We ran MACE-MPA-0 (machine-learned potential) on VMnP (P4/nmm) (remark: without LO-TO splitting) and found that its top zone-centre optical mode is 360 1/cm.
When WTi3C4 (R-3m) is calculated with DFT-PBE, the DOS within ~0.4 eV of E_F is 0.287 states/eV per atom.
When the Al2GaAs3(11-20) surface (P3m1) (4.0 Å slab) is calculated with DFT-PBE, the electron affinity χ is 3.77 eV.
When the wurtzite magnesia(11-20) surface (6.6 Å slab) is calculated with r²SCAN+D4, the surface energy is 1.62 J/m2. Measurements on MgO (Fm-3m) find a mean surface energy of 1 J/m² (298 K).
We ran WC on In3GaSb4 (P-43m) and found that its average volume per atom is 33.7 A^3/atom.
When metallic lead (Fm-3m) is calculated with DFT-PBEsol, the average volume per atom is 29.8 A^3/atom. Experiment gives it a volume of 30.32 Å³/atom (diffraction).
When the CsRbGeF6(110) surface (F-43m) (9.5 Å slab) is calculated with HSE06@PBE, the electron affinity χ is 1.91 eV.
We ran DFT-PBEsol on a niobium substitutional on zirconium in FeB-type zirconium monosilicide (biaxial ε_∥ = -0.75% on (010), 6.25% Nb) and found that its DOS within ~0.4 eV of E_F is 0.326 states/eV per atom.
We ran DFT (r2SCAN) on the neutral magnesium self-interstitial in MgAg6Zn (P4/mmm) (supercell size: 32 atoms) and found that its maximum atomic displacement in the host lattice is 2.847 angstrom.
When a selenium substitutional on arsenic in Al4P2AsSb (Pm) (on 1 of 4 sublattice sites) is calculated with DFT-PBE (remark: doubtful), the total spin moment per cell is 0.165 μ_B and the highest spin moment of any atom is 0.018 μ_B.
We ran HSE06@PBE on the α-germanium monotelluride(11-20) surface (16.6 Å slab) and found that its electron affinity χ is 3.92 eV. In experiments on GeTe (R3m), the electron affinity is 4.2 eV (2e+20 carriers per cm³, from Al-Al2O3-GeTe junction, tunnelling).
We ran DFT-PBEsol on Si substituting for Al (site 2 of 2) in ScGaAl2N4 (Pm) (1 in 8) and found that its total spin moment per cell is 0.926 μ_B and its highest spin moment of any atom is 0.197 μ_B.
We ran DFT-PBE on the Pt3PdBi8(0001) surface (R-3) (7.8 Å slab) and found that its work function is 4.08 eV.
We ran DFT (LDA) on the ferroelectric orthorhombic hafnium dioxide(100) surface (7.9 Å slab) (remark: doubtful: the cells may differ in a second way, such as a distortion that only some of them made, so their differences needn't come from the stated change) and found that its calculated band gap is 3.87 eV. Experimentally, bulk HfO2 (phase not stated) has a band gap of 5.8 eV.
We ran vdW-DF-C09 on a 2D form of Sb2SeTe2 (R3m) (2-layer slab) (remark: doubtful) and found that its electron affinity χ is 5.21 eV.
When WReB (Fmmm) is calculated with DFT-PBEsol, the DOS within ~0.2 eV of E_F is 0.554 states/eV per atom.